YSi$_2$TaSe$_8$ [I$\bar{4}$m2]
functional: r2SCAN+D3(BJ)
volume: 24.8 A^3/atom

ordered MgS$_{0.8}$Se$_{0.2}$ [I4/mmm]
functional: HSE06
volume: 18.1 A^3/atom

CuAgSiSe$_3$ [P2$_1$]
functional: HSE06
volume: 23.0 A^3/atom

K3H2F [I4/mmm]
functional: PBEsol
volume: 20.5 A^3/atom

ε-Ni$_3$N, under biaxial strain of +2.4% in the (10$\bar{1}$0) plane
functional: BEEF-vdW
volume: 10.3 A^3/atom

Ag$_3$VS$_3$Se [R3m]
functional: r2SCAN+SOC
volume: 27.3 A^3/atom

strontium tin sulfide Sr$_2$SnS$_3$ [C2/c]
functional: PBEsol
volume: 26.0 A^3/atom

intermetallic TiW [P2$_1$/m]
functional: EAM (force field)
volume: 16.9 A^3/atom

Be$_4$Se$_3$O [P$\bar{4}$3m], -1% [110] uniaxial strain
functional: GFN1-xTB (tight binding)
volume: 14.7 A^3/atom

Li3Zn [P-6m2]
functional: rSCAN
volume: 17.0 A^3/atom

mercury telluride HgTe [F$\bar{4}$3m]
functional: PET-OMat-S (machine-learned potential)
volume: 37.1 A^3/atom
lab value: volume = 33.70 Å³/atom (diffraction)

chalcopyrite MgSiAs2 [I-42d]
functional: PET-OMAD-S (machine-learned potential)
volume: 23.4 A^3/atom

WV2C2Si [P63/mmc]
functional: PET-OMat-S (machine-learned potential)
volume: 11.2 A^3/atom

Sn$_2$As$_2$STe$_4$ [P$\bar{3}$m1]
functional: r2SCAN+rVV10
volume: 28.0 A^3/atom

intermetallic MgHfAu$_2$ [Fm$\bar{3}$m]
functional: LAK
volume: 18.9 A^3/atom

Ti2AgAl3 [P2/m]
functional: HSE06
volume: 16.1 A^3/atom